Calculated properties

Within PBEsol, NbTaV$_2$O$_8$ (Pmmm) is found to have a density of states within about 0.4 eV of the Fermi level of 0.531 states/eV per atom, a spin polarisation near the Fermi level of 67.96 % and a largest spin moment on one atom of 1.593 μB.

Within PBE, Pd$_3$NiGe$_2$Si$_2$ (Pm) is found to have a shortest distance from Ni to its first shell of neighbours of 2.404 Å and a longest distance from Ni to its first shell of neighbours of 2.487 Å.

Within WC, MoFeB2 (Pmc21) (on the lattice of CrFeB2) is found to have a magnetic moment of 0.3 μB per atom.

Within WC, YAlO3 (I4/mcm) is found to have a calculated band gap of 3.6 eV.

ZrWMo (Imma) (+0.5% isotropic strain within the (001) plane) was studied in LDA (VWN), where its density of states within about 0.2 eV of the Fermi level equals 0.511 states/eV per atom.

Within PBE+D3(BJ), WMoS$_3$Te (P3m1) (-4.5% isotropic strain within the (0001) plane) is found to have a volume of 17 Å³ per atom.

Within MACE-MPA-0 (machine-learned potential), GeWO$_5$ (Pmma) is found to have a volume of 11 Å³ per atom.

WMo$_3$Se$_8$ (Pmm2) (-1.5% isotropic strain within the (010) plane) was studied in rev-vdW-DF2, where its hole mass (harmonic mean over directions) equals 1.104 m_e, its energy relative to the unstrained cell equals 6.635 meV/atom and its mean in-plane stress, positive in tension equals -3.417 GPa.

WMoTe$_4$ (P$\bar{6}$m2) was studied in HSEsol, where its calculated band gap equals 1.2 eV.

In$_2$YAlN$_4$ (I$\bar{4}$) was studied in HSE06, where its calculated band gap equals 2.2 eV.

Within RPBE, Sc2ZnGeO6 (P-6m2) is found to have a hole mass (harmonic mean over directions) of 1.011 m_e.

Within PBE, TiAl (titanium monoaluminide) (P$\bar{6}$m2) (-1.6% isotropic strain within the (11$\bar{2}$0) plane) is found to have a strain normal to the (11-20) plane of 2.494 %.

WSSe (P-3m1) (+0.75% uniaxial strain along [11-20]) was studied in GFN1-xTB (tight binding), where its calculated smallest direct gap equals 2.014 eV. Measurements on WSSe (alloy, P63/mmc) find an optical gap of 1.77 eV (1 layer, micro-photoluminescence peak).

Within SevenNet-0+D3(BJ) (machine-learned potential), wurtzite MgTe (P63mc) is found to have a volume of 33 Å³ per atom. When it is measured, the volume is 33.00 Å³/atom (diffraction).

YFe$_4$Ge$_2$ (Pnnm) was studied in PBE, where its largest spin moment on one atom equals 2.260 μB. As measured, it has an ordered moment of 0.63 μB (polycrystal, for Fe, 1.5 K, neutron powder diffraction).

Within PBE+D3(BJ), Sn$_3$S$_2$Se$_4$ (C2/m) is found to have a shortest distance from Sn to its first shell of neighbours of 2.598 Å and a longest distance from Sn to its first shell of neighbours of 2.725 Å.